[DFT-PBEsol] cubic elemental sodium (space group Im-3m): a-axis length = 4.173 Å, calculated density = 1.051 g cm⁻³, average nearest-neighbor distance = 3.614 Å [measured: a = 4.29 Å (cubic), density = 0.97 g/cm³ (β, bcc, 293 K)]
[DFT (LDA)] tetragonal zinc monoxide (space group P4/mmm), +2.4% biaxial strain in the (001) plane: atomic volume = 13.8 Å3/atom [measured: unstrained ZnO (P63mc): volume = 11.80 Å³/atom (diffraction)]
[DFT-r2SCAN] trigonal TiRu3Al2 (space group P-3m1) (remark: doubtful: it includes the strain energy of another functional's geometry): E_form = -0.81 eV per atom
[DFT-PBEsol] gamma-lithium aluminium oxide: atomic volume = 10.5 Å3/atom [measured: volume = 10.43 Å³/atom (345 K, diffraction)]
[PET-OMAD-S (machine-learned potential)] SC16 gallium monoarsenide: atomic volume = 20.9 Å3/atom [measured: GaAs (F-43m): volume = 22.59 Å³/atom (diffraction)]
[vdW-DF-cx] monoclinic ordered MoS0.25Te1.75 (space group Cm): theoretical band-gap energy = 0.53 eV
[DFT-PBEsol] CdSeMoO6, isolated sheet, +0.5% biaxial strain in its plane: E_vac − E_CBM = 5.12 eV
[DFT-PBEsol] La2ScAlO6 (space group R-3) (remark: doubtful): electron effective mass m* = 2.35 mₑ
[DFT-PBE] hexagonal hafnium(III) nitride (space group P63mc): DOS near EF (about ±0.2 eV) = 0.711 states/eV per atom, mean carrier speed at the Fermi energy = 3.876 10⁵ m/s, energy relative to the rock-salt phase = 455.0 meV per atom
[DFT-PBE] L12 ScIr3 (space group Pm-3m): calculated density = 16.81 g cm⁻³, average nearest-neighbor distance = 2.789 Å, a-axis length = 3.945 Å, average Ir-site bond length (12 nearest neighbors) = 2.789 Å
[DFT-PBE] CuCrAsI (space group R3m): E_form = 0.10 eV per atom
[HSE03] GaSbSeTe2, isolated sheet: theoretical lowest direct bandgap = 1.351 eV
[GW (G0W0@PBE)] h-boron nitride, +1% biaxial strain in the (0001) plane, other dimensions held: theoretical lowest direct bandgap = 4.807 eV [measured: BN (hexagonal layered, P63/mmc): smallest direct gap = 6.36 eV (film, 300 K, photocurrent excitation spectroscopy)]
[PBE+SOC] tungsten(IV) sulfide, isolated sheet: theoretical lowest direct bandgap = 1.544 eV
[PBEsol+D3(BJ)] SnCuO2 (space group Pm): mean carrier speed at the Fermi energy = 4.228 10⁵ m/s
[DFT-PBEsol] tetragonal Sc2AgCuCl8 (space group P-4): E_form = -1.49 eV per atom